Calculated properties

At the HSE12s level, Zn₄TiZr in #216 shows a net magnetic moment of 0.45 μB per atom.
According to GGA-PBEsol, ErLuV2O8 in I-4 has a net magnetic moment of 0.25 μB per atom.
According to rev-vdW-DF2, InMn₂Ge in #123 has a net magnetic moment of 0.96 μB per atom.
According to r2SCAN+rVV10, CuCo₂Ba in #8 has a net magnetic moment of 0.64 μB per atom.
According to GGA-PBEsol, Co₃Ni₂Cu in #123 has a net magnetic moment of 1.04 μB per atom.
According to optPBE-vdW, V3S2Se3Te in Cm has a net magnetic moment of 0.27 μB per atom.
According to LDA (VWN), NiFe₂Nb in #123 (at 2.5 GPa) has a net magnetic moment of 0.62 μB per atom.
According to HSE, Dy₂AsO₂ in #139 (on the lattice of Sc2AsO2) has a net magnetic moment of 1.99 μB per atom.
At the r2SCAN+rVV10 level, CoRbF₆ in #166 shows a net magnetic moment of 0.25 μB per atom.
At the BLYP level, RhV in #221 (on the lattice of VCo) shows a net magnetic moment of 0.79 μB per atom.
According to r²SCAN, Sr2Cr2OTe2F2 in I4/mmm (at 12 GPa) has a net magnetic moment of 0.89 μB per atom.
According to r2SCAN+SOC, AlFe in #74 (at 6 GPa) (remark: doubtful: the cells may differ in a second way, such as a distortion that only some of them made, so their differences needn't come from the stated change) has a net magnetic moment of 1.04 μB per atom.
According to PBEsol+SOC, SnCuF₆ in #2 has a net magnetic moment of 0.12 μB per atom.
At the HSE level, CrAuS₂ in #166 (-1% biaxial strain in the (10-10) plane) shows a net magnetic moment of 0.00 μB per atom.
According to vdW-DF-cx, VMgI₃Br in #12 has a net magnetic moment of 0.50 μB per atom.
According to TASK, NiCoAu₁₀ in #139 (remark: not the ground state) has a net magnetic moment of 0.23 μB per atom.
At the AM05+SOC level, AlCoRhNi in Pmmm shows a net magnetic moment of 0.50 μB per atom.
According to HSE, PtPdNi4 in F-43m (on the lattice of MnPdNi4) has a net magnetic moment of 0.58 μB per atom.
At the HSE level, PtFeO₃ in #148 (remark: not the ground state) shows a net magnetic moment of 0.00 μB per atom.
At the rMS-RPBEl level, Ba3CaFe2O9 in P-3m1 shows a net magnetic moment of 0.00 μB per atom.
According to GGA-PBEsol, CoYC in #131 has a net magnetic moment of 0.11 μB per atom.
At the WC level, Bi₂Mn₂Ba in #164 (remark: not the ground state) shows a net magnetic moment of 1.89 μB per atom.
According to r2SCAN+rVV10, CrTe₂ in #63 has a net magnetic moment of 0.00 μB per atom. Experimentally, CrTe2 (P-3m1) has a saturation moment per atom of 0.5667 μB.
At the r²SCAN level, CoMo3 in Immm (+1% uniaxial strain along [001], other dimensions held) shows a net magnetic moment of 0.54 μB per atom.